- Zr6BSnSi in P-6: DFT-PBEsol volume 19.2 Å³/atom
- FePt2Ni in #123, shear strain of +0.75% between the [100] and [001] directions: revPBE net moment 1.20 μB/atom
- PdWS2Se2 in #8: rVV10 density of states within about 0.2 eV of the Fermi level 0.533 states/eV per atom
- HfPt3Te8 in C2/m: PBE+D3(BJ) density of states within about 0.4 eV of the Fermi level 0.414 states/eV per atom, shear modulus (Hill average) 23.05 GPa, Young's modulus (Hill average) 60.52 GPa, Poisson's ratio (Hill average) 0.312
- BaMg2Pb2 in #129, -0.75% equibiaxial strain in (001): DFT-PBEsol lattice constant a 4.898 Å, lattice constant c 12.29 Å, density 6.762 g/cm³, mean distance to the nearest neighbour 3.057 Å, shortest distance from Ba to its first shell of neighbours 3.732 Å, longest distance from Ba to its first shell of neighbours 3.944 Å; vs measured: unstrained BaMg2Pb2 (CaBe2Ge2 type, P4/nmm): density 6.5 g/cm³ (measured density); unstrained BaMg2Pb2 (P4/nmm): a = 5, c = 12.11 Å (diffraction)
- Zr2GeSiO8 in #115, +1.5% equibiaxial strain in (100): PET-OMat-S (machine-learned potential) energy relative to the unstrained cell 3.537 meV/atom, mean in-plane stress, positive in tension 1.572 GPa
- FeCoSi4 in #166, at 10 gigapascals: PET-OMat-S (machine-learned potential) volume 12.4 Å³/atom
- AgP2BiSe6, freestanding sheet, under an in-plane biaxial strain of -3%: revPBE+D3(BJ) (remark: doubtful) ionization energy 5.52 eV
- InBa2NbO6 in #123: DFT-r2SCAN volume 14.5 Å³/atom
- Ge3Bi2Te6 in #160, -0.8% equibiaxial strain in (0001): rev-vdW-DF2 strain normal to the (0001) plane 0.932 %
- BiMn2SbO6 in #146, ferromagnetic configuration: DFT-PBE (remark: doubtful: it includes the strain energy of another functional's geometry) energy of formation -1.35 eV/atom
- Al7P4As2Sb in #8: GFN1-xTB (tight binding) shear modulus (Hill average) 31.94 GPa, Young's modulus (Hill average) 83.13 GPa, Poisson's ratio (Hill average) 0.301, Vickers hardness (empirical estimate) 4.823 GPa, longitudinal speed of sound in a polycrystal 5.947 km/s, transverse speed of sound in a polycrystal 3.171 km/s
- Sn2ZrTiO6 in R3m: LAK (remark: doubtful: it includes the strain energy of another functional's geometry) energy of formation -2.63 eV/atom
- Rb2CoZnF6 in #123: PBE+U largest spin moment on one atom 2.810 μB
- CdInTeSe in #123, uniaxial strain ε = +1.5% along [110]: PBE+D4 computed band gap 0.00 eV
- ZrMoSi4 in #3, uniaxial strain ε = +0.8% along [001]: DFT-PBE lattice constant a 4.807 Å, lattice constant b 6.637 Å, lattice constant c 8.521 Å, density 5.488 g/cm³, mean distance to the nearest neighbour 2.578 Å, shortest distance from Zr to its first shell of neighbours 2.646 Å
- antifluorite Li2Se in #225: PBE+D3(BJ) computed smallest direct gap 3.718 eV
- LuScSi2O7 in #5, uniaxial strain ε = -2.25% along [100]: SevenNet-l3i5 (machine-learned potential) volume 12.1 Å³/atom
- Sc3Ga2Al3N8 in #8: DFT-PBE mean electron mass 0.72 m_e
- LaNi4Cu in #187, uniaxial strain ε = +1% along [0001]: CHGNet 0.3.0 (machine-learned potential) volume 14.5 Å³/atom
- AgHF2 in R-3m: DFT-PBEsol (remark: doubtful) lattice constant c 14.05 Å
- Hf3SiO8 in #42, lattice parameters set to Hf3TiO8 values: DFT-PBEsol computed band gap 4.40 eV
- KCrO2 in #12: rSCAN (remark: doubtful) hole mass (harmonic mean over directions) 2.994 m_e
- Li2ZnSnSe4 in #82, +1% equibiaxial strain in (001): DFT-PBE strain normal to the (001) plane -1.218 %